Simulation summary

According to HSE06@PBE, the zinc hafnium tin oxide Zn2HfSnO6 in R3, #146 has a theoretical direct band gap of 4.577 eV.
According to DFT (LDA), the scandium indium gallium selenide Sc2InGaSe6 in R3, #146 has a theoretical direct band gap of 0.906 eV.
At the GW (G₀W₀@PBE) level, beta-NaS in P6_3/mmc, #194 (under uniaxial strain of -0.5% in the [0001] direction) shows a theoretical direct band gap of 2.894 eV.
At the optB88-vdW level, the lutetium silver sulfide LuAgS2 in I4_1/amd, #141 ((100) in-plane biaxial strain of +0.8%) shows a theoretical direct band gap of 2.527 eV.
At the PBE0@PBE level, Li2O in Fm-3m shows a theoretical direct band gap of 7.587 eV.
According to DFT-PBE, HfZr2TiO8 in Amm2 (at 8 GPa) has a theoretical direct band gap of 2.869 eV.
According to PBE0, Pb2ZrTiO6 in R3m has a theoretical direct band gap of 4.994 eV.
According to SCAN, rhombohedral BiAgSe2 in R-3m, #166 has a theoretical direct band gap of 1.007 eV.
At the PW91 level, the yttrium scandium indium nitride Y2ScInN4 in Cm, #8 shows a theoretical direct band gap of 1.352 eV.
At the HSE06@PBE level, the magnesium cadmium telluride Mg3CdTe4 in P-43m, #215 (sheared by +3.38% between the [001] and [110] axes) shows a theoretical direct band gap of 2.397 eV. Measurements on Mg3CdTe4 (alloy, F-43m) find a band gap of 2.8 eV (film).
According to HSE06@PBE, HfZrO4 in P-4m2 (+1% biaxial strain in the (001) plane) has a theoretical direct band gap of 6.218 eV.
According to PBE0@PBE, Y3Na3Se5S in Cm, #8 (pressurized to 1 GPa) has a theoretical direct band gap of 4.051 eV.
According to DFT-PBE, a freestanding sheet of hafnium tin sulfide HfSnS4 has a theoretical direct band gap of 0.953 eV.
According to HSE06@PBE, C in Fd-3m, #227 (under uniaxial strain of -1% in the [001] direction) has a theoretical direct band gap of 6.722 eV. As measured, unstrained C (diamond, Fd-3m) has a smallest direct gap of 7.3 eV.
At the vdW-DF-cx level, SnO2 in I4/m (-1.6% uniaxial strain along [001]) shows a theoretical direct band gap of 1.676 eV. As measured, SnO2 (P42/mnm) has a band gap of 3.7 eV (n-type).
According to DFT-r2SCAN, Mg2Te3O8 in C2/c, #15 has a theoretical direct band gap of 3.875 eV.
According to HSE06@PBE, WMoO6 in P4/nmm (at 2.5 GPa) has a theoretical direct band gap of 1.807 eV.
According to PBE0@PBE, the magnesium zinc oxide MgZn2O3 in Cm, #8 has a theoretical direct band gap of 3.859 eV. In experiments on MgZn2O3 (alloy, P63mc), the band gap is 3.99 eV (film, optical transmission).
According to PBE+D3(BJ), Mo2S3Se in P2_1/m, #11 (uniaxial strain ∥ [010]: +1.5%, transverse dimensions constant) has a theoretical direct band gap of 1.339 eV.
At the HSE06@PBE level, Zn2SSe in P3m1 (-0.5% uniaxial strain along [0001]) shows a theoretical direct band gap of 2.526 eV.
According to GW (G₀W₀@PBE), h-BN-type MgO has a theoretical direct band gap of 5.480 eV. In experiments on MgO (Fm-3m), the band gap is 7.83 eV.
According to mBJ, the cadmium hafnium titanium oxide Cd2HfTiO6 in R3, #146 (at the lattice parameters of Cd2HfZrO6) has a theoretical direct band gap of 3.705 eV.
At the PBE0@PBE level, the indium gallium aluminum nitride In4Ga3AlN8 in Pm, #6 (sheared by +1.5% between the [001] and [010] axes) shows a theoretical direct band gap of 2.038 eV.
According to HSE06@PBE, ZrP2S6 in Fdd2 has a theoretical direct band gap of 3.260 eV.